formula  symmetry  system  theory  remark  result  lab value
ordered AgZn₀.₅Hg₀.₅AsS₃  P1, triclinic  -  rVV10  doubtful: it includes the strain energy of another functional's geometry  heat of formation -0.31 eV atom⁻¹  -
Li2Nb4O11  C2/m  at 6 GPa  PBE+D3(BJ)  doubtful  average electron effective mass 1.20 m₀  -
Ga3AlN4  P-4m2  -  PET-OMAD-S (machine-learned potential)  without LO-TO splitting  top zone-centre optical mode 744 cm-1  -
27R-SiC  R3m  +2% biaxial strain in the (0001) plane  GFN1-xTB (tight binding)  -  directionally averaged hole effective mass (harmonic mean) 0.762 m₀; strain energy 13.36 meV/atom; mean in-plane normal stress in the tension-positive convention 9.162 GPa  unstrained SiC (4H, P63mc): hole mass 1 m_e (density-of-states)
seifertite (silicon(IV) oxide)  Pbcn, orthorhombic  -  DFT (LDA)  -  average volume per atom 7.6 Å3/atom  SiO2 (P3221): volume 12.56 Å³/atom (diffraction)
In₂AlP₂As  P3m1, trigonal  -  MACE-MPA-0 (machine-learned potential)  -  heat of formation -0.32 eV atom⁻¹  -
PbClI  F-43m, cubic  -  MACE-MPA-0 (machine-learned potential)  doubtful: the cell is unstable against strain in DFT  elastic stiffness coefficient c11 56.38 GPa; elastic stiffness coefficient c12 16.50 GPa; elastic stiffness coefficient c44 -22.44 GPa  -
VPtNi  Imm2  -2.4% biaxial strain in the (010) plane  DFT-PBEsol  -  density of states within about 0.2 eV of the Fermi energy 0.784 states/eV per atom; mean magnitude of the group velocity on the Fermi surface 3.842 10⁵ m/s  -
Sc2InAlO6  R3  -  MACE-MPA-0 (machine-learned potential)  without LO-TO splitting  top zone-centre optical mode 634 cm-1  -
TaGeSi  I4mm, tetragonal  -  LDA (VWN)  -  density of states within about 0.2 eV of the Fermi energy 0.280 states/eV per atom  -
Al4PAs3  R3m  -  mBJ  -  directionally averaged hole effective mass (harmonic mean) 0.350 m₀  -
Ca2ScNbO6  P4/mmm  on the lattice of Pb2ScNbO6  DFT-r2SCAN  -  avg. NN distance rNN 2.133 Å; average distance from the Ca site to its 12 nearest neighbors 2.894 Å  -
GeBi₂Te₄  -  2D sheet, in-plane εxx = εyy = +1%  PET-OMat-S (machine-learned potential)  without LO-TO splitting  top zone-centre optical mode 144 cm-1  -
W2SSe3  Pmn21  -1.5% biaxial strain in the (001) plane  MACE-MPA-0+D3(BJ) (machine-learned potential)  -  average volume per atom 19.6 Å3/atom  -
Cr2ZrTiN4  Pmm2  +1.5% uniaxial strain along [010]  DFT-PBEsol  -  distance from N to its farthest first-shell neighbor 2.201 Å; average lateral strain -0.231 %  -
ordered In₀.₅Ga₀.₅N  I-42d, tetragonal  -  MACE-MPA-0 (machine-learned potential)  -  heat of formation -0.22 eV atom⁻¹  -